| Crystal | Symmetry | System | Functional | Remark | Result | experiment |
|---|---|---|---|---|---|---|
| Ge3Se4O2 | P1 | -1.2% biaxial strain in the (010) plane | DFT (PBEsol) | - | cell volume per atom 22.2 Å^3/atom | - |
| Co2 Pd1 Pt5 | #139 | uniaxially strained by -1.2% along [001] | HISS | - | cell volume per atom 14.6 Å^3/atom | - |
| ordered RbIn0.5Ga0.5H2 | #38 | - | DFT (PBEsol) | doubtful | low-frequency dielectric constant 9.6 | - |
| Ag3 Cu6 Rh1 | #6 | - | PET-OMat-S (machine-learned potential) | - | compression modulus 128 GPa | - |
| Au1 Cu1 Ga1 In1 Se2 Te2 | #1 | - | optPBE-vdW | - | cell volume per atom 28.7 Å^3/atom | - |
| La1 S2 Sc1 | #160 | same cell size and shape as LaYS2 | DFT (PBEsol) | - | bulk resistivity × MFP, c direction 54.46 10⁻¹⁶ Ω m² | - |
| Ni2 Ru1 W1 | #119 | - | HISS | without LO-TO splitting | ω_max(Γ) 263 cm⁻¹ | - |
| Hf1 S1 Se1 | #31 | - | RS-DDH | - | calculated minimum vertical band gap 1.591 eV | - |
| Cs2TlIrCl6 | Fm-3m | - | HSE06 hybrid DFT | - | calculated minimum vertical band gap 3.282 eV | - |
| Rh3 V1 | #221 | uniaxially strained by -1.5% along [111] | HSE12 | - | cell volume per atom 13.0 Å^3/atom | unstrained Rh3 V1 (Pm-3m): volume 13.66 Å³/atom (diffraction) |
| Ir1 Nb1 Ta2 | #123 | - | DFT (PBEsol) | - | average DOS within approximately ±0.2 eV of the Fermi level 0.676 states/eV per atom; average electron speed at the Fermi level 4.411 10⁵ m/s; GH 91.55 GPa; isotropic Young's modulus in the Voigt–Reuss–Hill (VRH) scheme 244.6 GPa; second-order elastic constant C11 359.7 GPa; second-order elastic constant C12 196.6 GPa | - |
| Cd1 Li1 Rb1 Te2 | #119 | - | DFT-LDA | - | cell volume per atom 29.4 Å^3/atom | - |
| Mo1 Ta3 W4 | #65 | - | OFR2 | doubtful: it includes the strain energy of another functional's geometry | E_f -0.09 eV atom⁻¹ | - |
| Rh3PtAl4 | Pmmm | at 3 GPa | DFT (PBEsol) | without LO-TO splitting | ω_max(Γ) 344 cm⁻¹ | - |
| Co1 In1 Ir1 Lu1 | #44 | - | HSE06 hybrid DFT | - | cell volume per atom 16.8 Å^3/atom | - |
| F6 Ga1 Tl1 | #148 | - | DFT (PBEsol) | without LO-TO splitting | ω_max(Γ) 574 cm⁻¹ | - |